Computed values

alpha-Sn (space group Fd-3m), Br substituting for Sn, 1 in 32 by hybrid DFT (HSE06) → DOS within ~0.4 eV of EF 0.111 states/eV per atom
orthorhombic niobium molybdenum cobalt silicide (NbMoCo2Si2) (space group Pmn21) by hybrid DFT (HSE06) → mean atomic volume 12.6 Å3/atom
tetragonal Au-Cu-Zn compound AuCu2Zn (space group P4/mmm), In_Zn, site fraction 1/8 by r2SCAN-L → DOS within ~0.4 eV of EF 0.302 states/eV per atom
monoclinic Ir-Ga compound Ir2Ga (space group P2/m), neutral H_i, 24-atom simulation cell, Ga-rich chemical potentials by SOGGA (remark: doubtful: it includes the strain energy of another functional's geometry) → defect formation energy 0.31 eV
Ca2ZrSnP2N2 (space group P2/m) by DFT (r2SCAN) → DOS within ~0.4 eV of EF 0.179 states/eV per atom
keatite (silica) (space group P43212), Zn_Si (site 1 of 2), site fraction 1/12 by DFT (r2SCAN) → energy of substitution 9.38 eV
rhombohedral Cr2GaC (chromium gallium carbide) (space group R-3m), (11-20) surface plane, 8.5 Å thick layer by DFT (LDA) (remark: doubtful: it includes the strain energy of another functional's geometry) → E_surf 2.83 J m⁻²
cubic Hf-Fe-Pt compound HfFe4Pt (space group F-43m), neutral V_Hf, 24-atom host supercell by DFT-PBEsol (remark: doubtful) → net μ_spin per cell 33.42 μ_B
monoclinic AlBiTaNbO8 (space group P2) by TASK (remark: doubtful) → electron effective mass m* 1.83 m₀
6R-TaS2 (space group R3m), C substituting for S (site 3 of 4), 1 in 16 by rVV10 → energy of substitution 3.15 eV
spinel MgV2O4 (space group Fd-3m) by hybrid DFT (HSE06) (remark: not the ground state) → DOS within ~0.4 eV of EF 0.021 states/eV per atom, electron spin polarization in an energy window around EF 100 %, largest local magnetic moment (spin contribution) 1.667 μ_B; vs lab value: ordered moment = 0.47 μB (for V, the component along c, at a low temperature, by neutron diffraction, on a single crystal)
Zr8N2O3 (space group C2/m), (110) surface, 16.4 Å film by MACE-MPA-0 (machine-learned potential) → E_surf 1.66 J m⁻²
rhombohedral gallium aluminum phosphide (Ga3Al4P7) (space group R3) by DSH → calculated largest Eg near the Fermi energy 2.450 eV, calculated energy gap between occupied and unoccupied states 2.450 eV
tetragonal Ir-Co compound Ir2Co3 (space group I4/mmm) by DFT-PBEsol → unit-cell edge length a 2.634 Å, cell parameter along the c axis 17.30 Å
cubic Mg-Y compound Mg3Y (space group Pm-3m), neutral V_Y, 32-atom host supercell by DFT (r2SCAN) (remark: doubtful) → DOS within ~0.4 eV of EF 0.727 states/eV per atom
monoclinic Mg-Bi compound MgBi2 (space group C2/m), (100) surface plane, 10.2 Å thick layer by hybrid DFT (HSE06) (remark: doubtful) → work function Φ 4.35 eV
MoIr2 (space group Cmcm) by DFT-PBEsol → DOS within ~0.2 eV of EF 0.644 states/eV per atom
tetragonal Zr-Nb-Rh compound Zr2NbRh (space group P4/mmm), (110) surface plane, 9.3 Å thick layer by DFT-PBEsol → DOS within ~0.2 eV of EF 1.086 states/eV per atom
monoclinic yttrium scandium indium nitride (Y2Sc3InN6) (space group C2), C_N (site 1 of 3), site fraction 1/18 by hybrid DFT (HSE06) → energy of substitution 4.18 eV
monoclinic Ni-Co-Au-In compound Ni4CoAu2In3 (space group Pm) by DFT (r2SCAN) → net spin moment 0.21 Bohr magnetons per atom
Ag3CuAl3 (space group I4mm), (110) surface, 4.2 Å film by hybrid DFT (HSE06) → calculated energy band gap 0.00 eV
rhombohedral tantalum titanium vanadium carbide (Ta3TiVC5) (space group R3m), Hf_Ta (site 3 of 3), site fraction 1/12 by DFT (r2SCAN) (remark: doubtful: the cells may differ in a second way, such as a distortion that only some of them made, so their differences needn't come from the stated change) → energy of substitution -0.77 eV
hexagonal Mo-Ir-Rh compound MoIr6Rh (space group P-6m2), neutral B_i, 24-atom host supercell by r2SCAN+D3(BJ)-ATM → DOS within ~0.4 eV of EF 0.929 states/eV per atom
Au2Cu2Sn (space group P4/mbm) by hybrid DFT (HSE06) → DOS within ~0.4 eV of EF 0.226 states/eV per atom
orthorhombic La-Zn-Ag compound La2ZnAg7 (space group Amm2) by SOGGA → DOS within ~0.4 eV of EF 0.608 states/eV per atom
monoclinic NbW2S5Te (space group Cm), isolated sheet, 2L by HSE06+D3(BJ) (remark: doubtful) → work function Φ 5.46 eV
tetragonal Mn-Al-Ga compound MnAl2Ga (space group P42/mnm) by MACE-MPA-0 (machine-learned potential) → θD from the mean sound velocity 445.9 K
trigonal Y-Zn-Ga compound Y3ZnGa2 (space group P-3m1) by DFT-PBEsol → DOS within ~0.4 eV of EF 0.571 states/eV per atom, shear modulus (VRH average) 40.75 GPa, modulus of elasticity (Hill average) 102.9 GPa, elastic modulus C11 140.2 GPa, elastic modulus C12 45.31 GPa, elastic modulus C13 32.05 GPa
ScTaAu8 (space group P4/m) by DFT-PBEsol → DOS within ~0.4 eV of EF 0.373 states/eV per atom, shear modulus (VRH average) 48.13 GPa, modulus of elasticity (Hill average) 132.3 GPa, maximum phonon frequency at Γ (simulation cell) 228.5 1/cm, enthalpy of mixing ΔH_mix from the I4/m end members TaAu4 and ScAu4 -26.35 meV atom⁻¹, Hill-averaged Poisson ratio 0.374
Ta2WMn (space group Fm-3m) by HISS → calculated energy band gap 0.00 eV
tetragonal Ba4As2O (space group I4mm), (100) surface plane, 7.6 Å thick layer by DFT (r2SCAN) → work function Φ 2.48 eV
Ge2SeTe (space group R3m), (11-20) surface, 4.1 Å film by DFT (LDA) → ionization potential (IP) 5.05 eV